Crystal & Symmetry & Case & lab value & Method & Remark & Result \\
\hline
Li₄SbN₃ & No. 73 & - & - & r2SCAN meta-GGA & - & modulus of elasticity in shear 64 GPa; modulus of elasticity in tension 154 GPa \\
Cd₃Ni₂SnO₇ & No. 166 & - & - & r²SCAN+U & - & total magnetic moment per atom 0.00 μB per atom \\
YRuClO₆ & No. 7 & - & - & r²SCAN+rVV10 & - & total magnetic moment per atom 0.09 μB per atom \\
MgScZrN₃ & No. 44 & (010) surface plane & - & r2SCAN meta-GGA & - & ionization energy 4.05 eV \\
barium monoselenide & No. 221 & - & BaSe (Fm-3m): highest zone-centre phonon = 100 cm⁻¹ (infrared reflection TO mode) & r²SCAN+rVV10, harmonic & - & r2SCAN-calculated lowest optical vibrational frequency at Γ (minus sign for imaginary modes) 87 cm^-1; highest Γ-point phonon frequency without LO-TO splitting (r2SCAN) 87 cm^-1; softest cell-doubling zone-boundary phonon in r2SCAN (imaginary frequencies given as negative) 15 cm^-1; r²SCAN minimum phonon frequency (negative if imaginary, otherwise set to 0) 0 cm^-1; r²SCAN maximum phonon frequency ω_max 171 cm^-1; centre of gravity of the r²SCAN vibrational density of states 91 cm^-1 \\
BeZnGe₂Sb₄ & No. 121 & - & - & r2SCAN meta-GGA & - & E_f -0.01 eV/atom \\
Li₂Hf₂IrPtAlSn & No. 9 & (010) surface plane & - & r2SCAN meta-GGA & - & surface formation energy 1.79 J/m² \\
ScNi₄Si₃ & No. 59 & - & - & r2SCAN meta-GGA & - & E_f -0.71 eV/atom \\
Ge₃MoO₆ & No. 206 & - & - & r²SCAN+U & - & atomic volume 12.9 A^3/atom \\
TiTa₃O₆ & No. 182 & - & - & r²SCAN+U & - & density 9.87 g cm⁻³ \\
Mo₃GaC₂ & No. 187 & - & - & r2SCAN meta-GGA & - & density 8.72 g cm⁻³; energy above the lowest-energy combination of other phases 70 meV/atom; cohesive energy 5.92 eV/atom; electronic DOS g(E_F) 0.38 per eV per atom \\
AgCoF₅ & No. 15 & - & - & r²SCAN+U & - & bulk elastic modulus 34 GPa \\
YRhB₂O₆ & No. 15 & - & - & r2SCAN meta-GGA & - & density 5.59 g cm⁻³; energy above the lowest-energy combination of other phases 63 meV/atom; cohesive energy 6.40 eV/atom \\
Ba₃SrCu₂Se₄ & No. 1 & no spin & - & r2SCAN meta-GGA & - & atomic volume 30.7 A^3/atom \\
Ta₂Co₉Si & No. 164 & - & - & r2SCAN meta-GGA & - & bulk elastic modulus 233 GPa \\
K16LiV8Mn7H48 & Fm-3m & (111) surface & - & r²SCAN+rVV10 & - & surface formation energy 0.88 J/m² \\
Sb4Se5S & P-1 & - & - & r²SCAN+rVV10 & - & atomic volume 28.4 A^3/atom \\
caesium perchlorate & No. 141 & - & CsClO4 (F-43m): volume = 21.01 Å³/atom (diffraction) & r2SCAN meta-GGA & - & atomic volume 18.6 A^3/atom \\
NaFeO₃ & No. 63 & - & - & r2SCAN meta-GGA & the magnetic order is undecided & total magnetic moment per atom 0.00 μB per atom \\
MnFeF₆ & No. 15 & - & - & r²SCAN+U & - & E_f -2.69 eV/atom \\
LaZnSiSb & Cmcm & - & - & r²SCAN+rVV10 & - & E_f -0.56 eV/atom \\
Mn11IrPd6 & Pmm2 & - & - & r2SCAN meta-GGA & the magnetic order is undecided & total magnetic moment per atom 0.22 μB per atom \\
α-tetraphosphorus pentasulfide & - & - & - & r²SCAN+rVV10 & - & total magnetic moment per atom 0.00 μB per atom \\
B₃NO₆ & No. 1 & - & - & r2SCAN meta-GGA & - & density 1.36 g cm⁻³; energy above the lowest-energy combination of other phases 70 meV/atom; cohesive energy 5.92 eV/atom \\